{"compound": "PdNi", "space_group": "P3m1", "method": "MEAM (force field)", "remark": "without LO-TO splitting", "highest-frequency Γ mode without LO–TO splitting [cm-1]": 262}
{"compound": "BaSr3O8", "space_group": "Immm", "method": "HSE06 hybrid DFT", "average distance d_avg from Sr to the 10 nearest atoms [Å]": 2.641}
{"compound": "ZrPd2", "space_group": "I4/mmm", "method": "r2SCAN meta-GGA", "electronic DOS in a window of about ±0.4 eV centered on the Fermi energy [states/eV per atom]": 0.520}
{"compound": "CGeSi₃", "space_group": "R-3m, rhombohedral", "method": "mBEEF", "electronic DOS in a window of about ±0.2 eV centered on the Fermi energy [states/eV per atom]": 0.043}
{"compound": "NiOTe", "space_group": "P4/nmm, tetragonal", "method": "DFT (PBEsol)", "atomic volume [Å3/atom]": 17.3}
{"compound": "Cu4La3SbO4S2Se2", "space_group": "I4mm", "method": "DFT (PBEsol)", "heat of formation [eV/atom]": -1.77}
{"compound": "NbNi₂Sn", "space_group": "Fm-3m, cubic", "method": "HSE12s", "calculated band gap [eV]": 0.00, "observed": "band gap 0 eV (a metal, no gap)"}
{"compound": "NbW", "space_group": "P4/nmm, tetragonal", "system": "(100) slab, thickness t = 11.3 Å", "method": "HSE06 hybrid DFT", "calculated band gap [eV]": 0.00}
{"compound": "CuIr", "space_group": "P4/nmm, tetragonal", "system": "(100) slab, thickness t = 10.8 Å", "method": "r2SCAN meta-GGA", "E_surf [J/m^2]": 2.57}
{"compound": "TiW₈", "space_group": "I4/mmm, tetragonal", "system": "(110) slab, thickness t = 20.1 Å", "method": "r2SCAN meta-GGA", "mean NN distance [Å]": 2.711, "z_max − z_min of the slab's atomic positions [Å]": 17.86, "minimum interatomic distance [Å]": 2.674}
{"compound": "In₄Rh", "space_group": "P4/mmm, tetragonal", "system": "(001) slab, thickness t = 17.9 Å", "method": "DFT-LDA", "remark": "doubtful: it includes the strain energy of another functional's geometry", "E_surf [J/m^2]": 0.72}
{"compound": "Hf2Ti2GeSi7", "space_group": "C2", "system": "As substituting for Ge, 1 in 4", "method": "rev-vdW-DF2", "electronic DOS in a window of about ±0.4 eV centered on the Fermi energy [states/eV per atom]": 0.328}
{"compound": "Cu₂InSSe₂", "space_group": "Cc, monoclinic", "system": "(010) slab, thickness t = 11.7 Å", "method": "DFT (PBEsol)", "vacuum work function [eV]": 5.44}
{"compound": "SrIr4Zn8", "space_group": "C2/m", "system": "neutral Ir vacancy, 26-atom cell, from the pure elements", "method": "HSE06 hybrid DFT", "remark": "doubtful: it includes the strain energy of another functional's geometry", "E_form [eV]": 1.56}
{"compound": "CoPd2Al3", "space_group": "P4/mmm", "system": "(110) surface, 6.2 Å film", "method": "DFT (PBEsol)", "calculated band gap [eV]": 0.00}
{"compound": "FePt2Au", "space_group": "P4/mmm", "method": "EAM (force field)", "remark": "doubtful: it relaxed to a cell whose proportions differ from the given one's by over 8%; without LO-TO splitting", "highest-frequency Γ mode without LO–TO splitting [cm-1]": 227}
{"compound": "Hf₆InSb", "space_group": "Pm-3, cubic", "method": "AM05", "electronic DOS in a window of about ±0.4 eV centered on the Fermi energy [states/eV per atom]": 1.086}
{"compound": "BaBi₃LiO₁₂Sr₃", "space_group": "R-3m, rhombohedral", "method": "HSE06 hybrid DFT", "mass density [g/cm^3]": 6.950, "mean NN distance [Å]": 2.220, "a [Å]": 11.87, "unit-cell parameter c [Å]": 7.202, "average distance d_avg from Ba to the 12 nearest atoms [Å]": 2.986, "average distance d_avg from Sr to the 12 nearest atoms [Å]": 2.950}
{"compound": "CdGeK₂S₃Se", "space_group": "Cm, monoclinic", "method": "SCAN", "remark": "doubtful: it includes the strain energy of another functional's geometry", "heat of formation [eV/atom]": -1.01}
{"compound": "CaNiRuSi₂", "space_group": "I-4m2, tetragonal", "method": "r2SCAN meta-GGA", "electronic DOS in a window of about ±0.4 eV centered on the Fermi energy [states/eV per atom]": 0.389}
{"compound": "AlB₂Mg₂Rh₅", "space_group": "P4/mbm, tetragonal", "system": "Rh-site Ni (4-fold site), doped with 10% nickel", "method": "OFR2", "electronic DOS in a window of about ±0.4 eV centered on the Fermi energy [states/eV per atom]": 0.286}
{"compound": "Al₄Ba₂CuGa₃", "space_group": "C222, orthorhombic", "system": "Ga-site Pb (5-fold site), on 1 of 9 sublattice sites", "method": "SOGGA", "remark": "doubtful: it includes the strain energy of another functional's geometry", "substitutional energy [eV]": 0.61}
{"compound": "Al₃Au₂NiSc₂Zr", "system": "(010) thin film, approximately 12 Å in thickness, {10-10}-oriented in the parent hexagonal frame, silver in place of the outermost gold", "method": "r2SCAN meta-GGA", "vacuum work function [eV]": 3.72}
{"compound": "CuIn₂Ni₂", "space_group": "P3m1, trigonal", "system": "(11-20) slab, thickness t = 8.4 Å", "method": "r2SCAN meta-GGA", "electronic DOS in a window of about ±0.2 eV centered on the Fermi energy [states/eV per atom]": 0.598}